crystal, space group, system, method, "coherence (tunnelling) conductivity normalised to total κL at room temperature (BTE, MLIP force constants) [%]", MLIP-BTE ratio of four-phonon to total scattering for heat-conducting modes at room temperature [%], "Λ50 at room temperature (phonon BTE, MLIP) [nm]", BTE-calculated a-axis lattice thermal conductivity κL at room temperature using a machine learning potential (MLP) [W/m·K], phononic thermal conductivity κph parallel to the crystallographic b axis at room temperature from the BTE with a machine learning potential (MLP) [W/m·K], phonon thermal conductivity along the c axis at room temperature from the BTE with an ML potential [W/m·K], experiment
As2Te2Se, P21/c, temperature: 300, "Boltzmann equation in PET-MAD, on a structure that the potential relaxed and DFT didn't", 4.76, 7.8, 20.6, 2.31, 0.46, 1.36, -
La2BiTh2O3NTe, P2221, temperature: 300, "Boltzmann equation in PET-MAD, on a structure that the potential relaxed and DFT didn't", 4.00, 8.0, 40.3, 2.59, 8.38, 8.53, -
Y2O3, No. 164, "temperature: 300, grain: 20", "Boltzmann equation in PET-MAD, on a structure that the potential relaxed and DFT didn't", 8.91, 10.3, 8.7, 5.41, 5.41, 5.28, "Y2O3 (cubic, Ia-3): thermal conductivity = 13.5 W/(m K) (single crystal, 300 K)"
CuHg3O4, No. 15, temperature: 300, "Boltzmann equation in PET-OMat, on a structure that the potential relaxed and DFT didn't", 27.00, 23.0, 4.2, 1.17, 1.15, 1.28, -
ZnAl4P4S, No. 160, "temperature: 300, grain: 20", "Boltzmann equation in PET-MAD, on a structure that the potential relaxed and DFT didn't", 0.45, 9.6, 101.3, 34.87, 34.87, 14.49, -
Be2BPN4, No. 82, temperature: 300, "Boltzmann equation in PET-MAD, on a structure that the potential relaxed and DFT didn't", 0.03, 1.7, 210.0, 256.99, 256.99, 263.94, -
ZnAs, No. 61, temperature: 300, "Boltzmann equation in PET-MAD, on a structure that the potential relaxed and DFT didn't", 5.95, 8.8, 62.0, 2.90, 3.61, 3.50, "thermal conductivity = 2 W/(m K) (295 K, total conductivity measured at 2-400 K)"
ordered Mg0.5Cd0.5S, No. 26, temperature: 300, "Boltzmann equation in PET-MAD, on a structure that the potential relaxed and DFT didn't", 2.35, 13.3, 55.0, 9.27, 3.70, 8.11, -
AuAlSn2As4, No. 82, temperature: 300, "Boltzmann equation in PET-MAD, on a structure that the potential relaxed and DFT didn't", 5.38, 16.7, 24.3, 1.87, 1.87, 1.42, -
Ba4Sr7GaSb9, Iba2, temperature: 300, "Boltzmann equation in PET-MAD, on a structure that the potential relaxed and DFT didn't", 57.98, 16.8, 10.1, 0.38, 0.32, 0.38, -
beta-GaAlO3, -, "temperature: 300, grain: 20", "Boltzmann equation in PET-MAD, on a structure that the potential relaxed and DFT didn't", 1.26, 3.2, 62.3, 18.36, 33.75, 22.14, -
KTlAl2O4, Pbca, temperature: 300, "Boltzmann equation in PET-MAD, on a structure that the potential relaxed and DFT didn't", 52.60, 11.0, 1.4, 1.38, 1.82, 1.67, -
CuVO2, No. 166, temperature: 300, "Boltzmann equation in PET-OMat, on a structure that the potential relaxed and DFT didn't", 1.13, 17.5, 17.0, 13.06, 13.06, 23.47, -
LiGaAl2GeAs4, No. 160, temperature: 300, "Boltzmann equation in PET-MAD, on a structure that the potential relaxed and DFT didn't", 0.59, 12.1, 74.2, 18.88, 18.88, 3.47, -
Cu6TaVTe4Se4, F-43m, temperature: 300, "Boltzmann equation in PET-MAD, on a structure that the potential relaxed and DFT didn't", 2.00, 9.0, 134.4, 5.22, 5.22, 5.22, -
RbNiIO6, No. 149, "temperature: 300, grain: 50", "Boltzmann equation in PET-MAD, on a structure that the potential relaxed and DFT didn't", 1.66, 7.3, 19.0, 10.62, 10.62, 1.58, -
Na2InHf2N4H, No. 166, temperature: 300, "Boltzmann equation in PET-MAD, on a structure that the potential relaxed and DFT didn't", 2.56, 7.9, 18.9, 13.44, 13.44, 2.08, -
Mg4NiO5, No. 71, temperature: 300, "Boltzmann equation in PET-OMat, on a structure that the potential relaxed and DFT didn't", 3.45, 7.0, 59.1, 28.57, 21.39, 20.12, -
IrSbTe, P213, temperature: 300, "Boltzmann equation in PET-MAD, on a structure that the potential relaxed and DFT didn't", 0.45, 4.1, 80.4, 16.97, 16.97, 16.97, -
GaAl4As5, I-4m2, temperature: 300, "Boltzmann equation in PET-MAD, on a structure that the potential relaxed and DFT didn't", 0.00, 13.0, 230.8, 46.77, 46.77, 33.45, -
Be5SeS4, I-4, temperature: 300, "Boltzmann equation in PET-MAD, on a structure that the potential relaxed and DFT didn't", 0.23, 3.4, 277.6, 60.65, 60.65, 57.06, -
NaAlGe2Si, No. 156, temperature: 300, "Boltzmann equation in PET-MAD, on a structure that the potential relaxed and DFT didn't", 2.70, 16.1, 15.0, 4.74, 4.74, 1.36, -
KRu4Sb9Te3, No. 146, "temperature: 300, grain: 50", "Boltzmann equation in PET-MAD, on a structure that the potential relaxed and DFT didn't", 2.66, 4.5, 91.2, 6.92, 6.92, 7.67, -
YSiO, No. 166, temperature: 300, "Boltzmann equation in PET-MAD, on a structure that the potential relaxed and DFT didn't", 1.35, 4.7, 25.1, 13.13, 13.13, 4.43, -
Ca2ScInS4, No. 65, temperature: 300, "Boltzmann equation in PET-MAD, on a structure that the potential relaxed and DFT didn't", 10.20, 14.1, 6.0, 3.04, 3.00, 4.25, -
rhombohedral LaAlO3, -, "temperature: 300, grain: 20", "Boltzmann equation in PET-MAD, on a structure that the potential relaxed and DFT didn't", 7.00, 7.0, 5.1, 11.29, 11.29, 12.92, "thermal conductivity = 11.5 W/(m K) (295 K, dc heated bar), thermal conductivity = 0.32 W/(cm K) (single crystal, substrate at superconducting YBCO bolometer operating temperature)"
Zn2SeO4, P213, temperature: 300, "Boltzmann equation in PET-OMat, on a structure that the potential relaxed and DFT didn't", 28.10, 11.3, 32.7, 1.59, 1.59, 1.59, -
CaMgTe2, R-3m, temperature: 300, "Boltzmann equation in PET-MAD, on a structure that the potential relaxed and DFT didn't", 4.27, 11.7, 24.4, 3.17, 3.17, 3.98, -
B1 YN, -, temperature: 300, "Boltzmann equation in PET-MAD, on a structure that the potential relaxed and DFT didn't", 0.95, 7.8, 36.8, 16.66, 16.66, 16.66, -
Cs5AlO4, No. 14, temperature: 300, "Boltzmann equation in PET-MAD, on a structure that the potential relaxed and DFT didn't", 51.85, 15.2, 1.8, 0.39, 0.44, 0.44, -
Li2BeSiS4, No. 7, temperature: 300, "Boltzmann equation in PET-MAD, on a structure that the potential relaxed and DFT didn't", 1.36, 8.9, 112.8, 12.37, 11.51, 11.63, -
ordered MgTe0.5Se0.5, No. 115, temperature: 300, "Boltzmann equation in PET-MAD, on a structure that the potential relaxed and DFT didn't", 0.30, 15.8, 100.0, 15.37, 15.37, 13.23, -